compound; space group; case; theory; calculated band gap [eV]; experimental value
ZrPtS4; P2/m; -; GW (G0W0 from PBE); 1.24; -
hexagonal WO3; P6/mmm; at 6 GPa; DFT-HSE06; 1.76; WO3 (P6/mmm): band gap = 2.81 eV (nanostructure, UV-vis diffuse reflectance)